{"compound": "cubic Cu₃AuI₄", "space_group": "P4̄3m", "method": "GGA-PBEsol", "volume [Å³ per atom]": 28}
{"compound": "LaNiSi", "space_group": "Fdd2", "method": "MACE-MPA-0 (machine-learned potential)", "volume [Å³ per atom]": 21}
{"compound": "hexagonal TaN", "space_group": "P6̄2m", "system": "-0.8% (0001) biaxial strain", "method": "HSE", "volume [Å³ per atom]": 11, "experiment": "unstrained TaN (P-62m): volume = 11.34 Å³/atom (diffraction)"}
{"compound": "Ag2HgGeSe3Te", "space_group": "Cm", "system": "at 2 GPa", "method": "GGA-PBEsol", "volume [Å³ per atom]": 26}
{"compound": "CsKTl2O2", "space_group": "Cm", "method": "r2SCAN+D3(BJ)", "volume [Å³ per atom]": 26}
{"compound": "monoclinic Au₂Al₂SeS₃", "space_group": "Pm", "method": "HSE06+D3", "volume [Å³ per atom]": 24}
{"compound": "CaHfPt2Sn", "space_group": "I-4m2", "method": "optB86b-vdW", "volume [Å³ per atom]": 22}
{"compound": "tetragonal Cs₂SnCl₄I₂", "space_group": "I4/mmm", "method": "DFT-LDA", "volume [Å³ per atom]": 32}
{"compound": "trigonal Ru₄S₃OCl₄", "space_group": "P3m1", "method": "rVV10", "volume [Å³ per atom]": 19}
{"compound": "cubic LiTiRhPb", "space_group": "F4̄3m", "system": "external pressure of 5 GPa", "method": "GGA-PBEsol", "volume [Å³ per atom]": 15}
{"compound": "rhombohedral Al₄N₃As", "space_group": "R3̄m", "method": "HSE", "volume [Å³ per atom]": 11}
{"compound": "orthorhombic In₄PAsSb₂", "space_group": "Pmm2", "system": "external pressure of 1.5 GPa", "method": "r²SCAN", "volume [Å³ per atom]": 30}
{"compound": "orthorhombic NiCuAl", "space_group": "Cmcm", "system": "-2.4% (010) biaxial strain", "method": "vdW-DF3-opt1", "volume [Å³ per atom]": 11}
{"compound": "tetragonal MgLa₂YN", "space_group": "P4/mmm", "method": "GGA-PBEsol", "volume [Å³ per atom]": 24}
{"compound": "tetragonal LaBiO₂S", "space_group": "I4mm", "method": "DFT-LDA", "volume [Å³ per atom]": 18}
{"compound": "trigonal Ta₃Ti₃CN₂", "space_group": "P3m1", "method": "r²SCAN", "volume [Å³ per atom]": 13}
{"compound": "Mg4CuGa", "space_group": "I422", "system": "+3% biaxial strain in the (100) plane", "method": "r2SCAN+SOC", "volume [Å³ per atom]": 19}
{"compound": "PtCuGa", "space_group": "P63/mmc", "method": "MACE-MPA-0 (machine-learned potential)", "volume [Å³ per atom]": 14}
{"compound": "trigonal GeS₂", "space_group": "P3₁21", "system": "+0.75% (0001) biaxial strain", "method": "CHGNet 0.3.0 (machine-learned potential)", "volume [Å³ per atom]": 23, "experiment": "unstrained GeS2 (I-42d): volume = 22.88 Å³/atom (diffraction)"}
{"compound": "monoclinic Pt₅Ga", "space_group": "P2/m", "method": "HSE", "volume [Å³ per atom]": 15}
{"compound": "cubic Sr₅Mg₃Ge₄", "space_group": "P4̄3m", "method": "GGA-PBEsol", "volume [Å³ per atom]": 30}
{"compound": "cubic MgHfIr₂", "space_group": "Fm3̄m", "method": "SevenNet-0 (machine-learned potential)", "volume [Å³ per atom]": 16}
{"compound": "corundum-type Ti₂O₃", "space_group": "R3̄c", "method": "SCAN+rVV10", "volume [Å³ per atom]": 10, "experiment": "volume = 10.44 Å³/atom (diffraction)"}
{"compound": "cubic CaF₂", "space_group": "Fm3̄m", "system": "uniaxial [110] strain of -0.75%", "method": "r²SCAN", "volume [Å³ per atom]": 13, "experiment": "unstrained CaF2 (Fm-3m): volume = 13.59 Å³/atom (diffraction)"}
{"compound": "rhombohedral LaFAt₂", "space_group": "R3m", "method": "DFT-LDA", "volume [Å³ per atom]": 31}
{"compound": "K2CdBr2Cl2", "space_group": "C2/m", "system": "-1.5% biaxial strain in the (001) plane", "method": "HSE", "volume [Å³ per atom]": 31}
{"compound": "hexagonal CdS", "system": "uniaxial [0001] strain of -2%", "method": "DFT-LDA", "volume [Å³ per atom]": 24, "experiment": "unstrained CdS (P63mc): volume = 25.12 Å³/atom (diffraction)"}
{"compound": "orthorhombic InGa₃Al₂N₆", "space_group": "C222", "method": "r²SCAN", "volume [Å³ per atom]": 12}
{"compound": "cubic antiperovskite Na₃SeH", "method": "HSE", "volume [Å³ per atom]": 18}
{"compound": "orthorhombic AuS₂Cl", "space_group": "C222₁", "method": "r2SCAN+D3(BJ)", "volume [Å³ per atom]": 24}
{"compound": "cubic MgRuPdIn", "space_group": "F4̄3m", "system": "-0.8% (111) biaxial strain", "method": "r2SCAN+D3(BJ)", "volume [Å³ per atom]": 16}
{"compound": "rhombohedral ordered Ge₀.₅Si₀.₅C", "space_group": "R3m", "system": "uniaxial [0001] strain of -0.5%", "method": "PET-OMAD-S (machine-learned potential)", "volume [Å³ per atom]": 11}